DFT results

crystal & space group & system & functional & atomic volume [Å³ per atom] & experimental value \\
\hline
Ge$_{2}$Ga$_{2}$Se$_{5}$ & P$\bar{3}$m1 & - & rev-vdW-DF2 & 22 & - \\
Nb$_{2}$CN & P3m1 & uniaxial strain ∥ [1$\bar{1}$00]: -3% & DFT (PBE) & 14 & - \\
MoWN$_{2}$ & P$\bar{3}$m1 & (10$\bar{1}$0) biaxial strain, ε = +1% & DFT (PBEsol) & 10 & - \\
orthorhombic tridymite (silica) & C222$_{1}$ & (100) biaxial strain, ε = +1% & BKS (force field) & 15 & unstrained SiO2 (C2221): volume = 15.08 Å³/atom (diffraction) \\
MoW$_{3}$GeSi$_{7}$ & Cm & - & SevenNet-l3i5 (machine-learned potential) & 14 & - \\
zinc-blende copper(I) bromide & - & - & optB86b-vdW & 23 & volume = 23.03 Å³/atom (diffraction) \\
Zn$_{6}$S$_{4}$SeTe & P3m1 & - & PET-MAD-S 1.6 (machine-learned potential) & 21 & - \\
BaSnF4 & P4/nmm & +3% uniaxial strain along [110] & PET-OMat-S+D3(BJ) (machine-learned potential) & 18 & - \\